hybrid DFT (HSE06) gives CaScAu4 (P4/mmm) a density of electronic states g(E) within roughly 0.4 eV on either side of the Fermi level of 0.388 states/eV per atom.

DFT (r2SCAN) gives Fe4Co3 (I4/mmm) a magnetic moment of 2.44 Bohr magnetons per atom.

hybrid DFT (HSE06) gives In2AlP3 (Cm) a volume of 23.8 Å³/atom.

Experimentally, ScRh3 (Pm-3m) has a formation enthalpy of -206.8 kJ/mol (powder, direct synthesis calorimetry). OFR2 gives L12 ScRh3 (remark: doubtful: it includes the strain energy of another functional's geometry) a formation energy of -0.59 eV per atom.

DFT-PBEsol gives a neutral vacancy on the Mg sublattice (site 2 of 2) in Mg2Zn3SSe4 (R3m) (cell size N_atoms = 40) (remark: doubtful) a M_tot per cell of 0.406 μB and a maximum spin magnetic moment on a single atom of 0.090 μB.

hybrid DFT (HSE06) predicts that the (1 0 0) facet of Zn3Se2Te (I-4m2) (t_film = 4.1 Å) has a calculated E_gap of 2.95 eV.

hybrid DFT (HSE06) gives a neutral vacancy on the Ta sublattice (site 3 of 3) in Ta3MoAs3P (Cm) (24-atom simulation cell, with respect to the elemental phases) (remark: doubtful: it includes the strain energy of another functional's geometry) a defect formation enthalpy ΔHf of 2.72 eV.

MACE-MPA-0 (machine-learned potential) gives a neutral vacancy on the S sublattice in neptunium monosulfide (NpS) (Fm-3m) (S-rich case, periodic cell with 32 atoms) a defect formation enthalpy ΔHf of 4.76 eV.

HISS gives SbS2 (C2/m) a calculated minimum direct band gap of 2.519 eV.

HISS+SOC predicts that Ta2Re3W2 (Cm) has a density of electronic states g(E) within roughly 0.4 eV on either side of the Fermi level of 0.376 states/eV per atom.

r2SCAN+rVV10 gives IrCo2NiGa4 (R-3m) (remark: doubtful: it includes the strain energy of another functional's geometry) a formation energy of -0.32 eV per atom.

r2SCAN+rVV10+SOC gives Fr2PdH6 (Fm-3m) a me* of 1.02 m_0.

In the lab, bulk BaZnOS (Cmcm) shows a band gap of 3.9 eV (powder, diffuse reflectance). hybrid DFT (HSE06) gives the (11-20) facet of barium zinc oxysulfide (BaZnOS) (P3m1) (t_film = 8.0 Å) a calculated E_gap of 3.58 eV.

BEEF-vdW predicts that MgCdZn2Te4 (R3m) has a hole effective mass (harmonic mean over directions) of 0.251 m_0.

DSH predicts that Ge substituting for O (site 3 of 5) in Y2Si2O7 (P21/m) (1 in 28) has a calculated E_LUMO − E_HOMO of 3.322 eV.

DFT (r2SCAN) predicts that a neutral vacancy on the In sublattice (site 4 of 6) in In6AlAs2Sb5 (Cm) (cell size N_atoms = 42) has an avg. 1NN radial relaxation around the defect (+ outward, − inward) of -0.355 Å and a displacement d_max of the most displaced host atom of 0.473 Å.

r2SCAN+SOC gives the (1 0 0) facet of V7Pt (I4/mmm) (t_film = 6.3 Å) a work function φ of 4.76 eV.

DFT (r2SCAN) gives a substitutional Co impurity at the Zr site in K2NiF4-type Ba2ZrO4 (1/5 substitution) a M_tot per cell of 5 μB and a maximum spin magnetic moment on a single atom of 3.266 μB.

DFT (r2SCAN) predicts that Ta2GeO6 (Cc) has a unit cell dimension a of 16.90 Å, a lattice constant b of 4.856 Å and a c of 5.547 Å.

DFT (r2SCAN) gives Ge substituting for Al (site 1 of 4) in Al6As5Sb (Pmm2) (1 in 12) a calculated maximum gap around the Fermi energy of 0.746 eV and a calculated E_LUMO − E_HOMO of 0.000 eV.

DFT-PBEsol gives a neutral Ga-on-Mn antisite defect in Mn3GaVSe8 (R3m) (cell size N_atoms = 26) (remark: doubtful) a density of electronic states g(E) within roughly 0.4 eV on either side of the Fermi level of 0.399 states/eV per atom, a spin polarization near EF of -35.63 %, a M_tot per cell of 8.697 μB and a maximum spin magnetic moment on a single atom of 2.154 μB.

PET-MAD-S 1.6 (machine-learned potential) gives a neutral Zr-on-Hf antisite defect in HfZr3Bi4 (Pmmn) (32-atom simulation cell, with respect to the elemental phases) a defect formation enthalpy ΔHf of -0.38 eV.

Measurements on undoped LaNbO4 (monoclinic fergusonite, C2/c) find a band gap of 4.35 eV (powder, UV-vis diffuse reflectance). r2SCAN+rVV10 gives a substitutional Ni impurity at the Nb site in fergusonite lanthanum niobate (1/4 substitution) a calculated maximum gap around the Fermi energy of 2.379 eV and a calculated E_LUMO − E_HOMO of 0.447 eV.

HSE06+D3(BJ) gives a neutral vacancy on the Zr sublattice (site 1 of 2) in HfZr2PtTe8 (P3m1) (cell size N_atoms = 36) a density of electronic states g(E) within roughly 0.4 eV on either side of the Fermi level of 0.299 states/eV per atom.